formula & space group & system & theory & remark & volume [Å³/atom] & expt. \\
\hline
Cs3NbAl2B3 & P-62m & - & PET-OMat-S (machine-learned potential) & - & 26.1 & - \\
MnP-type VAs & - & under biaxial strain of +2% in the (010) plane & MACE-MPA-0 (machine-learned potential) & - & 15.6 & - \\
TiVGe4 & F222 & +3% uniaxial strain along [010] & PET-OMat-S (machine-learned potential) & - & 15.8 & - \\
tetragonal HfCaB4C4 & P4/m, #83 & - & DFT-PBEsol & - & 9.3 & - \\
orthorhombic Nb3HfSi4 & Pmmn, #59 & - & DFT-PBEsol & - & 15.9 & - \\
Cu3Au-type MnNi3 & - & - & DFT-PBEsol & - & 10.8 & volume = 11.60 Å³/atom (diffraction) \\
corundum-type Rh2O3 & - & under biaxial strain of -0.8% in the (0001) plane & DFT (r2SCAN) & - & 10.5 & - \\
rhombohedral Zn3Cd2S3Se2 & R3m, #160 & uniaxial [0001] strain of -3% & DFT (r2SCAN) & - & 22.8 & - \\
chloromagnesite (MgCl2) & - & under biaxial strain of +2% in the (0001) plane & PET-OMat-S+D3(BJ) (machine-learned potential) & - & 22.6 & unstrained MgCl2 (R-3m): volume = 21.88 Å³/atom (diffraction) \\
monoclinic Ge3SiO8 & C2/m, #12 & uniaxial [001] strain of -1.6% & DFT (r2SCAN) & - & 8.9 & - \\
stishovite (SiO2) & P42/mnm & at 9 GPa & rigid-ion Morse (force field) & - & 8.1 & SiO2 (P42/mnm) at ambient pressure: volume = 7.79 Å³/atom (diffraction) \\
trigonal Hg4SSe3 & P3m1, #156 & - & Stillinger-Weber (force field) & - & 27.3 & - \\
monoclinic CoIr & Pm, #6 & under biaxial strain of -1% in the (010) plane & DFT-PBE & - & 12.7 & - \\
Pd3Ni3Mg2N2 & P4mm & - & MACE-MPA-0 (machine-learned potential) & doubtful: it relaxed to a cell whose proportions differ from the given one's by over 8% & 12.9 & - \\
Co3Pt2Ni3 & P-4m2 & -1.6% biaxial strain in the (001) plane & SevenNet-l3i5 (machine-learned potential) & - & 11.9 & - \\
orthorhombic HfSi3C2Ge2 & Pmm2, #25 & - & DFT-PBEsol & - & 15.8 & - \\
trigonal ScLaO3 & P-3m1, #164 & - & DFT-PBE & - & 14.0 & ScLaO3 (Pnma): volume = 13.31 Å³/atom (diffraction) \\
orthorhombic NbTaAs2 & Imm2, #44 & - & LAK & - & 18.1 & - \\
tetragonal VLaNaO4 & I4mm, #107 & ferromagnetic (001) planes stacked antiferromagnetically & DFT-PBE & - & 12.6 & - \\
orthorhombic MoNbC2 & Pmm2, #25 & under biaxial strain of +1% in the (001) plane & DFT (r2SCAN) & - & 11.1 & - \\
tetragonal Ga3Ru & P42/mnm, #136 & - & DFT (r2SCAN) & - & 17.6 & volume = 17.56 Å³/atom (diffraction) \\
rhombohedral TaZrC2 & R-3m, #166 & - & DFT (r2SCAN) & - & 12.0 & - \\
CrRe11B4 & Amm2 & - & DFT-PBE & - & 12.3 & - \\
monoclinic BiSbSeTe2 & P21/m, #11 & - & PBE+D3(BJ) & - & 30.6 & - \\
hexagonal Sn4Pb2V6Gd & P6/mmm, #191 & - & PBE+U & - & 19.3 & - \\
tetragonal TiZrO4 & I-4m2, #119 & - & SevenNet-l3i5 (machine-learned potential) & - & 13.3 & - \\
orthorhombic MnCs2S2 & Ibam, #72 & uniaxial [001] strain of -1.5% & DFT-PBEsol & - & 31.5 & unstrained MnCs2S2 (Ibam): volume = 33.54 Å³/atom (diffraction) \\
rhombohedral GaInN2 & R3m, #160 & - & MACE-MPA-0+D3(BJ) (machine-learned potential) & - & 13.5 & - \\
tetragonal Hf2SrBaO6 & P4/mmm, #123 & under biaxial strain of -1.5% in the (001) plane & r2SCAN+rVV10 & - & 13.7 & - \\
monoclinic Ti6WTaC8 & P2/m, #10 & uniaxial [010] strain of -0.75% & GFN1-xTB (tight binding) & - & 9.4 & - \\
hexagonal CoMnSc12Te4 & P-62m, #189 & - & DFT-PBEsol & - & 20.9 & - \\
orthorhombic Pd5PtSi3 & Amm2, #38 & - & DFT-PBEsol & - & 14.0 & - \\